DFT results

Within DFT (PBE), Ge2SSe (R-3m) is found to have a volume of 21.3 Å³/atom.
WPI (P-6m2) (at 2 GPa) was studied in PBE+D3(BJ), where its volume equals 19.1 Å³/atom.
Within PET-OMAD-S+D3(BJ) (machine-learned potential), InAlAsSb (Pm) is found to have a volume of 27.6 Å³/atom.
When Sn (Fd-3m) is measured, the volume is 34.19 Å³/atom (diffraction). Within GFN1-xTB (tight binding), α-Sn (Fd-3m) is found to have a volume of 34.4 Å³/atom.
K2Cr2Sb2O7 (C2/m) was studied in PBE+U, where its volume equals 19.8 Å³/atom.
MgZn5S6 (P3m1) was studied in DFT (PBE), where its volume equals 20.6 Å³/atom.
Within SevenNet-l3i5 (machine-learned potential), Al4PAs3 (Amm2) is found to have a volume of 22.7 Å³/atom.
Within SevenNet-l3i5 (machine-learned potential), Ni4AuCuSn2 (Amm2) (uniaxial strain ε = -1% along [100]) is found to have a volume of 14.2 Å³/atom.
As measured, PbFCl (P4/nmm) has a volume of 20.40 Å³/atom (diffraction). matlockite PbFCl was studied in AM05, where its volume equals 20.4 Å³/atom.
As measured, Sb (Pm-3m) at ambient pressure has a volume of 31.55 Å³/atom (diffraction). simple cubic Sb (at 2 GPa) was studied in PET-OMat-S (machine-learned potential), where its volume equals 28.8 Å³/atom.
Within r2SCAN meta-GGA, ZrHfS4 (R-3m) is found to have a volume of 19.4 Å³/atom.
Experimentally, LaCoO3 (Pm-3m) has a volume of 11.15 Å³/atom (diffraction). Within PET-OMat-S (machine-learned potential), cubic perovskite LaCoO3 is found to have a volume of 11.3 Å³/atom.
GeSiC (P3m1) was studied in DFT (PBEsol), where its volume equals 13.7 Å³/atom.
As2AlB3N6 (P3m1) was studied in PBE+D3(BJ), where its volume equals 10.9 Å³/atom.
RbAgCl2 (P-3m1) was studied in r2SCAN meta-GGA, where its volume equals 27.4 Å³/atom.
Ru3Ni (P-6m2) was studied in DFT (PBE), where its volume equals 13.2 Å³/atom.